{"compound": "titanium disulfide", "space_group": "I-42d, No. 122", "measured": "TiS2 (P-3m1): band gap 0.2 eV (approximate, degenerate semiconductor)", "method": "GLLB-SC", "theoretical band gap Eg [eV]": 2.55}
{"compound": "rock-salt ScN", "space_group": "Fm-3m", "system": "(110) surface, 6.3 Å film", "measured": "bulk ScN (rock salt, Fm-3m): band gap 1.2 eV (ARPES)", "method": "DFT-LDA", "theoretical band gap Eg [eV]": 0.80}
{"compound": "ordered In0.5Al0.5S0.5Se0.5", "space_group": "P3m1, No. 156", "method": "PBE+D3(BJ)", "theoretical band gap Eg [eV]": 1.23}
{"compound": "LaYI6", "space_group": "R3", "method": "HSE06@PBE", "theoretical band gap Eg [eV]": 4.19}
{"compound": "B1 yttrium nitride", "system": "(110) facet, 10.3-Å-thick slab", "measured": "bulk YN (Fm-3m): band gap 1.5 eV", "method": "DFT-LDA", "theoretical band gap Eg [eV]": 0.50}
{"compound": "TaMo2", "space_group": "Fmmm", "system": "(100) surface, 9.5 Å film", "method": "r2SCAN+SOC", "theoretical band gap Eg [eV]": 0.00}
{"compound": "zinc metastannate", "space_group": "C2/m, No. 12", "system": "(100) facet, 19.0-Å-thick slab", "measured": "bulk ZnSnO3 (R-3): band gap 3.7 eV (powder, optical absorption)", "method": "HSE06@PBE", "theoretical band gap Eg [eV]": 2.27}
{"compound": "ordered Mg0.5Cd0.25Zn0.25S", "space_group": "P3m1, No. 156", "method": "RPBE", "theoretical band gap Eg [eV]": 2.22}
{"compound": "CdLi2O4Si", "space_group": "Pmn21, No. 31", "method": "DFT-LDA", "theoretical band gap Eg [eV]": 2.99}
{"compound": "L21 AlMn2V", "system": "(110) facet, 4.1-Å-thick slab", "method": "DFT-LDA", "remark": "doubtful", "theoretical band gap Eg [eV]": 0.00}
{"compound": "Pt3Sc2Si2", "space_group": "Pbam, No. 55", "method": "vdW-DF-cx", "theoretical band gap Eg [eV]": 0.00}
{"compound": "4H-gallium selenide", "system": "freestanding sheet, number of layers: 2", "measured": "GaSe (P63mc): band gap 3.5 eV (film, 1 layer, 77 K, scanning tunnelling spectroscopy)", "method": "PBE+D4", "theoretical band gap Eg [eV]": 1.54}